Calculated properties

HSEsol gives the (1 1 0) facet of TaP in I4<sub>1</sub>md (slab thickness = 8.3 Å) (remark: doubtful: the step to a band edge, which was taken from another method's bands, may not hold here) a calculated smallest direct gap of 0.402 eV.
B3LYP gives the point defect Tl<sub>Cd</sub> in CdSnS<sub>3</sub> in R-3 (on 1 of 6 sublattice sites) a calculated widest gap near the Fermi level of 0.410 eV and a calculated gap between filled and empty levels of 0.000 eV.
LDA gives ZrMoN<sub>2</sub> in P-6m2 a density of states within about 0.4 eV of the Fermi level of 0.289 states/eV per atom.
HSE06 predicts that YAlN2 in R3m has a calculated smallest direct gap of 3.434 eV.
HSE06 predicts that the point defect Va<sub>Ti</sub> (q = 0) in Pb<sub>2</sub>HfTiO<sub>6</sub> in P4mm (supercell of 40 atoms) has a calculated widest gap near the Fermi level of 2.384 eV, a calculated gap between filled and empty levels of 1.099 eV, a net spin moment of the cell of 2 μB and a largest spin moment on one atom of 0.619 μB.
PBE gives the point defect Ba<sub>La</sub> (next to 2 C) in La<sub>6</sub>In<sub>2</sub>CO in P4/mmm (doped with 3.33% barium) a density of states within about 0.4 eV of the Fermi level of 0.684 states/eV per atom.
PBE predicts that AuCu<sub>3</sub>Sn<sub>4</sub> in P2/m has a density of states within about 0.4 eV of the Fermi level of 0.365 states/eV per atom.
LDA predicts that Sc<sub>3</sub>InN<sub>4</sub> in Pmmm has a formation energy of -1.7 eV per atom.
LDA gives the (0 1 0) facet of Ge<sub>2</sub>N<sub>2</sub>O in Cmc2<sub>1</sub> (slab thickness = 5.8 Å) an ionization energy of 6.6 eV.
PBE gives the point defect Va<sub>Zn</sub> (q = 0) in Mg<sub>2</sub>ZnO<sub>3</sub> in P-3m1 (24-atom cell, chemical potentials of the pure elements) (remark: doubtful: it includes the strain energy of another functional's geometry) a formation energy of 5.0 eV.
r2SCAN predicts that SnGeSi<sub>2</sub>O<sub>8</sub> in Pm has a calculated band gap of 3.1 eV.
PBE+rVV10L gives the (110) surface of BaSrO2 in P4/mmm (5.4 Å film) an electron affinity of 1.4 eV.
LDA predicts that a neutral Sn vacancy in α-SnO in P4/nmm (under -0.75% of biaxial strain in the (001) plane, 32-atom cell) has a density of states within about 0.4 eV of the Fermi level of 0.118 states/eV per atom.
vdW-DF-cx gives the (100) surface of HfO2 in P42/nmc (9.0 Å film) (remark: doubtful: it includes the strain energy of another functional's geometry) a surface energy of 1.9 J/m².
PBE gives Mo<sub>3</sub>InTe<sub>3</sub> in P6<sub>3</sub>/m a lowest optical phonon at the zone centre (negative if imaginary) of 28.44 cm⁻¹.
PBE+D3(BJ) gives SnGeSb<sub>4</sub>Se<sub>8</sub> in Cm a lattice constant a of 25.98 Å, a lattice constant b of 4.025 Å, a lattice constant c of 6.973 Å, a density of 5.992 g/cm³, a mean distance to the nearest neighbour of 2.780 Å and a β of the conventional cell of 95.12 °.
PBEsol gives the (11-20) surface of GaAl2Sb3 in P3m1 (4.4 Å film) an electron affinity of 3.8 eV.
PBE+D3(BJ) predicts that AsSbSTe<sub>2</sub> in C2/m has a density of 5.980 g/cm³, a mean distance to the nearest neighbour of 2.687 Å, a lattice constant a of 19.16 Å, a lattice constant b of 4.048 Å, a lattice constant c of 6.986 Å and a β of the conventional cell of 97.19 °.
HSE06 predicts that the (10-10) facet of wurtzite MgO in P6<sub>3</sub>mc (slab thickness = 14.3 Å) has a calculated band gap of 4.4 eV. In the lab, bulk MgO (Fm-3m) shows a band gap of 7.8 eV.
PBEsol predicts that the point defect Sn<sub>Ti</sub> (next to 3 C and 3 N) in Ti<sub>3</sub>CN<sub>2</sub> in P-3m1 (on 1 of 12 sublattice sites) has a lattice constant a of 3.020 Å, a lattice constant c of 7.419 Å, a mean distance from the doped site to its 6 nearest neighbours of 2.194 Å and a change in volume per atom of 2.779 %.
PBEsol gives the (001) surface of WMo2Si6 in C222 (19.7 Å film) a work function of 4.3 eV.
LDA predicts that a sheet of I-Cu2WS4 in I-42m (4 layers) has an electron affinity of 4.4 eV.
r2SCAN predicts that the point defect In<sub>Al</sub> (q = 0) (site 1 of 2) in In<sub>3</sub>Al<sub>2</sub>As<sub>5</sub> in R3m (40-atom cell, chemical potentials of the pure elements) has a formation energy of 0.3 eV.
PBEsol gives the (0 1 0) facet of GaAlAsP in Cm (slab thickness = 5.9 Å) an electron affinity of 5.1 eV.
r2SCAN predicts that the point defect S<sub>N</sub> (next to 1 Ge and 3 Si) in GeSi<sub>2</sub>N<sub>4</sub> in Imma (on 1 of 16 sublattice sites) has a lattice constant a of 5.664 Å, a lattice constant b of 5.681 Å, a lattice constant c of 8.057 Å, a mean distance from the doped site to its 4 nearest neighbours of 2.213 Å and a change in volume per atom of 5.273 %.
rigid-ion Morse (force field) predicts that BaSrTi<sub>2</sub>O<sub>6</sub> in Fm-3m has a shear modulus (Hill average) of 91.66 GPa, a Young's modulus (Hill average) of 232.1 GPa, a Poisson's ratio (Hill average) of 0.266, a longitudinal speed of sound in a polycrystal of 7.197 km/s, a transverse speed of sound in a polycrystal of 4.063 km/s and an elastic Debye temperature of 580.4 K.
revPBE predicts that the (100) surface of Li3AgCl3Br in I4mm (12.9 Å film) (remark: doubtful: it includes the strain energy of another functional's geometry) has a surface energy of 0.0 J/m².
r2SCAN predicts that W2S3O3 in Fmmm has a calculated band gap of 0.0 eV.
PBE+D3(BJ) gives a sheet of 2H-NbS<sub>2</sub> (1L) a mean distance to the nearest neighbour of 2.471 Å, a height between the outermost atoms of 3.133 Å and a lattice constant a of 3.310 Å.
SevenNet-l3i5 (machine-learned potential) predicts that the point defect O<sub>N</sub> in rock-salt HfN in Fm-3m (on 1 of 27 sublattice sites) has a substitution energy of -1.2 eV.
PBEsol gives the (11-20) facet of w-BN in P6<sub>3</sub>mc (slab thickness = 5.1 Å) an electron affinity of 2.8 eV. When BN (cubic, F-43m) is measured, the electron affinity is -0.3 eV.
HSE06@PBE gives the (0 1 0) facet of Ge<sub>5</sub>S<sub>2</sub>Te<sub>3</sub> in Cm (slab thickness = 6.0 Å) a calculated smallest direct gap of 0.950 eV.